DFT results

formula & symmetry & case & theory & result & experiment \\
\hline
ordered CuMnAs$_{0.5}$Sb$_{0.5}$ & P2$_{1}$/m & -4.5% axial strain in the [100] direction & DFT (PBE) & magnetic moment 1.26 μB per atom & - \\
tetragonal PbTiO$_{3}$ & - & - & WC & V/N 12.3 Å3/atom & volume 12.67 Å³/atom (158 K, diffraction) \\
Mn$_{2}$BiSb$_{2}$O$_{7}$ & Cmc2$_{1}$ & - & PBE+U & E$_{form}$ -1.70 eV per atom & - \\
CrNbN$_{2}$ & P4/mmm & - & DFT (PBEsol) & V/N 9.7 Å3/atom & - \\